Compound  Symmetry  Case  measured  Theory  Result
CdMgSTe  Pmm2, No. 25  -1.5% biaxial strain parallel to (001)  -  DFT-LDA  calculated Eg^dir 0.860 eV
stannite Cu2CdSiTe4  I-42m  -3% uniaxial strain along [100]  -  sX-LDA  calculated Eg^dir 1.247 eV
Al7P5Sb2  R3m  -  -  HSE06 hybrid DFT  calculated Eg^dir 1.438 eV; harmonic mean of the directional hole effective masses 0.295 m_e
Be3MgTe4  P-43m  -  -  HSE06 hybrid DFT  calculated Eg^dir 2.815 eV
AgRhS2  R-3m  -  -  HISS  calculated Eg^dir 2.857 eV; polycrystalline shear modulus in the Voigt-Reuss-Hill approximation 28.78 GPa; VRH Young's modulus 78.95 GPa; elastic stiffness constant C11 151.6 GPa; elastic stiffness constant C12 55.73 GPa; elastic stiffness constant C13 68.85 GPa
Al2GaScN4  Cm, No. 8  -  -  DD-RSH-CAM  calculated Eg^dir 4.995 eV
wurtzite GaAs  -  +3% biaxial strain in (11-20), no Poisson relaxation  unstrained GaAs (cubic, F-43m): band gap = 1.42 eV (direct)  TPSSh  calculated Eg^dir 0.546 eV; ΔE vs. the undeformed cell 19.54 meV/atom; direction-averaged in-plane stress σip (positive for tension) 4.451 GPa
Te2Se  R3m  -  -  evGW@r2SCAN  calculated Eg^dir 0.955 eV
cubic antiperovskite Li3SH  -  -  -  HSE06 hybrid DFT  calculated Eg^dir 5.804 eV
BiLuLi2Te4  P2/m, No. 10  -  -  SCAN  calculated Eg^dir 1.601 eV
Na2YBiTe4  P2/m  +2% biaxial strain in the (100) plane, other dimensions held  -  DFT-LDA  calculated Eg^dir 1.260 eV
Zn4S2SeTe  Cm, No. 8  in the unit cell of Sn4S2SeTe  -  HSE06 hybrid DFT  calculated Eg^dir 1.850 eV
Ta2SrO6  P-31m, No. 162  in the unit cell of BaTa2O6  unstrained Ta2SrO6 (orthorhombic, Pnma): band gap = 4.4 eV  N12-SX  calculated Eg^dir 6.133 eV
YLiS2  P4/mmm, No. 123  -  -  B3LYP  calculated Eg^dir 1.855 eV
rock-salt CaO  Fm-3m  +1% biaxial strain in the (110) plane  unstrained CaO (Fm-3m): smallest direct gap = 7.08 eV (assigned to Γ though others put the least direct gap at X, at an unstated temperature)  HSE06 hybrid DFT  calculated Eg^dir 5.649 eV
RaAuOF  P4/nmm  -  -  HSE06 hybrid DFT  calculated Eg^dir 0.586 eV; harmonic mean of the directional hole effective masses 0.934 m_e
Ge3S5Se  Cm, No. 8  +2% biaxial strain parallel to (001)  -  rSCAN  calculated Eg^dir 0.544 eV
AsS2  C2/m, No. 12  in the unit cell of SbS2  -  r2SCAN+D3(BJ)  calculated Eg^dir 1.433 eV
Al4InP3Sb2  R3m, No. 160  -  -  HSE06 hybrid DFT  calculated Eg^dir 1.208 eV; harmonic mean of the directional hole effective masses 0.252 m_e
LiRbTeF6  P312, No. 149  -  -  DFT (PBEsol)  calculated Eg^dir 4.117 eV
PdRb2F3Cl  Amm2, No. 38  applied [001]–[010] shear of +4.5%  -  ωB97X  calculated Eg^dir 9.018 eV
Al2ScN3  I-4m2, No. 119  +2% uniaxial deformation along [001], cell otherwise fixed  -  DD-RSH-CAM  calculated Eg^dir 4.252 eV
HfZrPtSe6  P3m1  -  -  HSE06 hybrid DFT  calculated Eg^dir 1.485 eV
Al4PAsSb2  R3m, No. 160  -  -  HSE06 hybrid DFT  calculated Eg^dir 1.212 eV
RhAuO2  R-3m, No. 166  -  -  WC  calculated Eg^dir 0.990 eV
ZrIn2F6  C2/m, No. 12  uniaxial [100] strain of -2%  -  HISS  calculated Eg^dir 3.985 eV
Ba2ZnO3  Immm  -  -  WC  calculated Eg^dir 0.951 eV
Hf2TiS6  P-3m1  -1% biaxial strain in the (0001) plane  -  DD-RSH-CAM  calculated Eg^dir 1.689 eV
B1 PbSe  -  applied [110]–[001] shear of +2.25%  unstrained PbSe (rocksalt, Fm-3m): smallest direct gap = 0.29 eV (300 K, direct)  GW (G0W0 from HSE06)  calculated Eg^dir 0.931 eV
Al4PAs2Sb  P-42m  on the lattice of Ga4PAs2Sb  -  WC  calculated Eg^dir 0.527 eV
ScSbO4  P2/c  -  -  HSE06 hybrid DFT  calculated Eg^dir 4.801 eV
Mg2Zn3S4Te  R3m  +1.5% biaxial strain in the (0001) plane  -  GW (G0W0 from r2SCAN)  calculated Eg^dir 1.787 eV